{"formula": "Sn3ZnO4", "sg": "Amm2", "xc": "MACE-MPA-0+D3(BJ) (machine-learned potential)", "formation energy [eV/atom]": -1.38}
{"formula": "TaNbO5", "sg": "Pm", "case": "point defect Mo_Ta, 1 of 4 replaced", "xc": "revTPSS", "remark": "doubtful: it includes the strain energy of another functional's geometry", "substitution energy [eV]": 3.65}
{"formula": "GeBi2Te4", "sg": "R3m", "case": "nanosheet, 1-layer slab", "xc": "HSE", "remark": "doubtful: the step to a band edge, which was taken from another method's bands, may not hold here", "ionization energy [eV]": 5.47}
{"formula": "chalcopyrite CuGaS2", "sg": "I-42d", "case": "neutral Ga interstitial, 32-atom cell", "xc": "r²SCAN", "largest shift of a host atom [Å]": 0.804}
{"formula": "(0 1 0)-oriented HfPdSi surface", "sg": "Pnma", "case": "3.9 Å thick film", "xc": "HSE", "work function [eV]": 4.42}
{"formula": "(1 1 0)-oriented rocksalt PbSe surface", "sg": "Fm-3m", "case": "8.6 Å thick film", "xc": "HSE06@PBE", "computed smallest direct gap [eV]": 1.737, "experiment": "bulk PbSe (rocksalt, Fm-3m): smallest direct gap 0.29 eV (300 K)"}
{"formula": "Ni2BiAsP2", "sg": "P21", "xc": "AM05", "computed band gap [eV]": 0.00}
{"formula": "ZrCuSiP", "sg": "P4/nmm", "case": "neutral point defect H_i, 32-atom supercell, referenced to the pure elements", "xc": "PET-OMat-S (machine-learned potential)", "formation energy [eV]": 0.69}
{"formula": "CaB6", "sg": "Pm-3m", "xc": "r²SCAN", "volume [Å³/atom]": 10.1, "experiment": "volume 10.21 Å³/atom (diffraction)"}
{"formula": "Cd2MgSeTe2", "sg": "P3m1", "xc": "GGA-PBEsol", "volume [Å³/atom]": 31.4}
{"formula": "WGeSi", "case": "(100)-oriented film, ≈8 Å thick, Ge → Pd substitution at the outermost Ge sites", "xc": "GGA-PBE", "density of states within about 0.2 eV of the Fermi level [states/eV per atom]": 0.699}
{"formula": "(1 0 0)-oriented ordered Ga0.8Al0.2P surface", "sg": "Imm2", "case": "7.8 Å thick film", "xc": "GGA-PBE", "mean distance to the nearest neighbour [Å]": 2.355, "distance between the film's outermost nuclei [Å]": 6.284, "shortest distance between two atoms [Å]": 2.340}
{"formula": "(0 1 0)-oriented Na2ZnSnO4 surface", "sg": "C2/m", "case": "6.3 Å thick film", "xc": "PBEsol+D3", "electron affinity [eV]": 3.53}
{"formula": "VO2", "case": "(100)-oriented film, ≈9 Å thick, O → Se substitution at the outermost O sites", "xc": "r²SCAN", "density of states within about 0.2 eV of the Fermi level [states/eV per atom]": 0.303, "spin polarisation near the Fermi level [%]": 84.15, "largest spin moment on one atom [μB]": 1.210}
{"formula": "(11-20)-oriented CdZnSSe surface", "sg": "P3m1", "case": "4.1 Å thick film", "xc": "GGA-PBEsol", "computed smallest direct gap [eV]": 2.498, "experiment": "Cd0.5Zn0.5S0.5Se0.5 (wurtzite, P63mc): band gap 2.45 eV (film, 300 K, optical transmission)"}
{"formula": "Si6GeC3Sn2", "sg": "Cm", "xc": "GGA-PBE", "volume [Å³/atom]": 17.7}